{"formula": "In₂AsSb", "sg": "P3m1, No. 156", "case": "(11-20) slab, 4.5 Å thick film", "xc": "HSEsol", "theoretical E_g^dir [eV]": 2.150, "measured": "InAs0.50Sb0.50 (alloy, zinc blende, F-43m): band gap 0.11 eV (film, 5 K, magneto-infrared transmission)"}
{"formula": "3R-CaSi₂", "case": "Si-site As, 1 out of 32", "xc": "DFT (PBE)", "remark": "doubtful", "density of states within about 0.4 eV of the Fermi energy [states/eV per atom]": 0.251}
{"formula": "WTeSe", "sg": "Pm", "case": "sheet, 2 layers", "xc": "PBE+D3(BJ)", "cleavage energy [J/m2]": 0.65}
{"formula": "HfZrGe₂O₈", "sg": "C2, No. 5", "case": "neutral interstitial F, calculated in a cell of 24 atoms", "xc": "HSE06@PBE", "theoretical maximum bandgap in the neighbourhood of the Fermi energy [eV]": 4.368, "theoretical gap between the highest occupied and lowest unoccupied levels [eV]": 1.105, "total spin moment per cell [μB]": 1, "largest local spin magnetic moment μ_spin [μB]": 0.194}
{"formula": "FePtNi₂", "sg": "Pmmm, No. 47", "case": "(110) slab, 4.2 Å thick film", "xc": "DFT (PBEsol)", "mean nearest-neighbour (NN) spacing [Å]": 2.446, "extent of the slab's atomic coordinates along the surface normal [Å]": 2.198, "min. internuclear distance [Å]": 2.414}
{"formula": "2H-SnS2", "sg": "P-3m1", "case": "sheet, 2 layers", "xc": "optB88-vdW", "VBM depth below vacuum [eV]": 7.15, "measured": "SnS2 (P-3m1): ionisation energy 6.44 eV (single crystal, 300 K, slight surface contamination, possible band bending, XPS)"}
{"formula": "FePt₂Ni", "sg": "Pmm2, No. 25", "xc": "TPSS", "net magnetization [μ_B/atom]": 1.07}
{"formula": "TiSn₂SSe₅", "sg": "Cm, No. 8", "xc": "PBE+D3(BJ)", "density of states within about 0.2 eV of the Fermi energy [states/eV per atom]": 0.284}
{"formula": "HfZrN", "sg": "Pmn2₁, No. 31", "case": "(100) slab, 6.6 Å thick film", "xc": "r²SCAN+SOC", "density of states within about 0.2 eV of the Fermi energy [states/eV per atom]": 0.795}
{"formula": "PbBr2", "sg": "P63mc", "case": "sheet, 1 layer", "xc": "LDA (VWN)", "theoretical band gap [eV]": 2.63, "measured": "bulk PbBr2 (Pnma): band gap 4.1 eV (8 K, two-photon excitation spectroscopy)"}
{"formula": "Ge₃As₄", "sg": "I-43d, No. 220", "xc": "r2SCAN meta-GGA", "cell parameter a [Å]": 8.659}
{"formula": "GeSi5N8", "sg": "I-4", "case": "neutral Si vacancy (site 1 of 2), 28-atom cell", "xc": "DFT-LDA", "total spin moment per cell [μB]": 4, "largest local spin magnetic moment μ_spin [μB]": 0.253}
{"formula": "thortveitite-type Mg₂As₂O₇", "sg": "C2/m, No. 12", "case": "(110) slab, 10.4 Å thick film", "xc": "DFT (PBE)", "remark": "doubtful: the cells may differ in a second way, such as a distortion that only some of them made, so their differences needn't come from the stated change", "surface energy [J/m2]": 0.40}
{"formula": "As₂Te₃", "sg": "C2/m, No. 12", "case": "2D slab, layer count 3", "xc": "PBE+D3(BJ)", "cleavage energy [J/m2]": 0.60}
{"formula": "TlGaTe₂", "sg": "I4/mcm, No. 140", "case": "(101) slab, 5.3 Å thick film", "xc": "HSE06@PBE", "theoretical band gap [eV]": 1.18, "measured": "bulk TlGaTe2 (I4/mcm): band gap 0.84 eV (thermal gap from electrical transport)"}
{"formula": "InAl₂P₃", "sg": "P3m1, No. 156", "case": "neutral missing P atom (next to 3 Al and 1 In), 24-atom supercell under -2.4% (0001) biaxial strain ({111} of the parent cubic lattice)", "xc": "PBE0", "remark": "doubtful", "total spin moment per cell [μB]": 0.500, "largest local spin magnetic moment μ_spin [μB]": 0.034}
{"formula": "Ru₄Ge₃Si", "sg": "R3, No. 146", "case": "neutral antisite Ge on the Si sublattice, calculated in a cell of 32 atoms", "xc": "HSE06@PBE", "theoretical maximum bandgap in the neighbourhood of the Fermi energy [eV]": 0.417, "theoretical gap between the highest occupied and lowest unoccupied levels [eV]": 0.417}
{"formula": "TiAl", "case": "(110)-oriented film, ~8 Å thick ({100} of the parent cubic lattice)", "xc": "DFT (PBEsol)", "work function φ [eV]": 4.11}
{"formula": "Ga₄PAs₃", "sg": "Cm, No. 8", "case": "(010) slab, 10.1 Å thick film", "xc": "HSE06@PBE", "theoretical band gap [eV]": 1.48, "measured": "Ga4PAs3 (alloy, F-43m): band gap 1.72 eV (film, photoluminescence)"}
{"formula": "Ta3VSe8", "sg": "C2/m", "xc": "HSE06 hybrid DFT", "theoretical band gap [eV]": 0.00}
{"formula": "Y4O4Br3Cl", "sg": "I4mm", "xc": "SevenNet-0 (machine-learned potential)", "bulk elastic modulus [GPa]": 21}
{"formula": "Be₃ZnSTeSe₂", "sg": "Cm, No. 8", "xc": "MACE-MPA-0 (machine-learned potential)", "atomic volume [Å^3/atom]": 19.6}
{"formula": "Ge₃Sn", "sg": "P3m1, No. 156", "case": "(11-20) slab, 8.3 Å thick hydrogen-passivated film", "xc": "WC", "theoretical band gap [eV]": 1.23}
{"formula": "rhombohedral graphite (C)", "sg": "R-3m, No. 166", "xc": "DFT-LDA", "remark": "doubtful: the pseudopotential, basis or grid may have caused an error", "atomic volume [Å^3/atom]": 8.4, "measured": "volume 8.74 Å³/atom (diffraction)"}
{"formula": "TaFe", "sg": "Pm-3m, No. 221", "xc": "PET-OMat-S (machine-learned potential)", "enthalpy of mixing ΔH_mix with respect to pure Im-3m tantalum and Im-3m iron [meV atom⁻¹]": -159.7}
{"formula": "Mg₂GaAl₃O₈", "sg": "P1, No. 1", "case": "neutral missing O atom (site 7 of 8), supercell size: 28 atoms, reference: pure elements", "xc": "DFT (PBEsol)", "remark": "doubtful: it relaxed to a cell whose proportions differ from the given one's by over 8%", "formation energy E_f [eV]": 4.21}
{"formula": "TiNbAl₆", "sg": "C2/m, No. 12", "case": "(010) slab, 9.6 Å thick film", "xc": "PET-OMAD-S (machine-learned potential)", "surface energy [J/m2]": 1.96}
{"formula": "Hg₂Zn₃S₄Se", "sg": "R3m, No. 160", "case": "(11-20) slab, 5.9 Å thick film", "xc": "DFT (PBE)", "CBM depth below vacuum [eV]": 3.75}
{"formula": "Hf₄ZrN₅", "sg": "Immm, No. 71", "xc": "MACE-MPA-0 (machine-learned potential)", "G_H [GPa]": 127.1, "isotropic Young's modulus in the Voigt–Reuss–Hill (VRH) scheme [GPa]": 330.1, "Poisson's ratio (Hill)": 0.299, "polycrystalline P-wave velocity [km s⁻¹]": 5.987, "shear sound speed (polycrystalline) [km s⁻¹]": 3.208, "Debye temperature from elastic wave velocities [K]": 469.0}
{"formula": "SbVSe4", "sg": "P-6m2", "case": "Mo substituting for V, 1 in 4", "xc": "DFT-LDA", "density of states within about 0.4 eV of the Fermi energy [states/eV per atom]": 0.613, "spin polarisation of the electronic states near the Fermi level [%]": -1.98, "total spin moment per cell [μB]": 0.401, "largest local spin magnetic moment μ_spin [μB]": 0.130}
{"formula": "ThCr2Si2-type BaRh₂As₂", "case": "(101) slab, 7.7 Å thick film", "xc": "r2SCAN meta-GGA", "surface energy [J/m2]": 0.79}
{"formula": "AlGaN₂", "sg": "P3m1, No. 156", "case": "neutral antisite N on the Al sublattice, supercell size: 36 atoms, reference: pure elements", "xc": "DFT-LDA", "formation energy E_f [eV]": 9.14}